Within EAM (force field), tetragonal FeNi₂Pd [I4/mmm] is found to have a bulk modulus of 148 GPa. Within PET-MAD-S 1.6 (machine-learned potential), rhombohedral Ge₃N₈Zr₃ [R3̄m] is found to have a bulk modulus of 211 GPa. Within MACE-MPA-0 (machine-learned potential), trigonal GaInO₆Sc₂ [P3̄m1] is found to have a bulk modulus of 148 GPa. Within MACE-MPA-0 (machine-learned potential), rhombohedral GeMgO₆Sn₂ [R3] is found to have a bulk modulus of 126 GPa. Within EAM (force field), tetragonal Co₄Fe₅Ni [P4/mmm] is found to have a bulk modulus of 174 GPa. zinc-blende InP [F-43m] was studied in revPBE+D3(BJ), where its bulk modulus equals 67 GPa. Measurements on it find a bulk modulus of 71 GPa (from measured elastic constants). Within DFT (PBEsol), Sn [I4/mmm] is found to have a bulk modulus of 33 GPa. When Sn (tetragonal, I41/amd) is measured, the bulk modulus is 57 GPa (isothermal). Within PET-OMAD-S (machine-learned potential), triclinic Nb₂O₈TaW [P1̄] is found to have a bulk modulus of 257 GPa.